Calculations on Ag2 Ga1 S1 Sc1 Se3 in No. 1 with PET-OMAD-S (machine-learned potential) yield a shear modulus (Hill average) of 10.28 GPa, a Young's modulus (Hill average) of 29.04 GPa, a Poisson's ratio (Hill average) of 0.413, a longitudinal speed of sound in a polycrystal of 3.688 km/s, a transverse speed of sound in a polycrystal of 1.423 km/s and an elastic Debye temperature of 165.4 K.
With BLYP, we obtain for Ag1 Mg2 Pt1 in No. 225 a density of states within about 0.2 eV of the Fermi level of 0.320 states/eV per atom and a mean Fermi velocity of 10.43 10⁵ m/s.
With PBEsol, we obtain for LaBiCu2O2Te2 in P4mm a lowest optical phonon at the zone centre (negative if imaginary) of 37.57 cm⁻¹.
With HSE06, we obtain for boron monosulfide (BS) in No. 164 a calculated band gap of 3.03 eV. In the lab, BS (rhombohedral layered r-BS, R-3m) shows a band gap of 3.1 eV (powder, 300 K, UV-visible absorption spectroscopy).
With r2SCAN, we obtain for Li1 Na1 Se3 Zr1 in No. 12 a mean electron mass of 0.63 m_e.
Calculations on YClBr2 in C2/m (+2.25% biaxial strain in the (001) plane, other dimensions held) with HSE06+D3 yield a lowest optical phonon at the zone centre (negative if imaginary) of 36.54 cm⁻¹.
Calculations on Pd4 Pt4 Zr1 in No. 8 with HSE06 yield a volume of 15.4 Å³/atom.
With PET-OMAD-S (machine-learned potential), we obtain for Bi4 Mg3 Zn1 Zr4 in No. 107 a bulk modulus of 54 GPa.
Calculations on Al5 Cu3 in No. 42 with LDA yield a calculated band gap of 0.00 eV.
Calculations on Hf2 Re1 S4 Se4 Ta1 in No. 12 with HSE06+D3(BJ) yield a density of states within about 0.4 eV of the Fermi level of 0.370 states/eV per atom.
Calculations on Ba2 La1 O6 Ru1 in No. 148 (uniaxial strain ∥ [0001]: -1%) with PBEsol (remark: not the ground state) yield a net moment of 0.30 μB/atom.
Calculations on Ir1 Ta1 Zr2 in No. 131 with HSE06 yield a density of states within about 0.2 eV of the Fermi level of 0.805 states/eV per atom.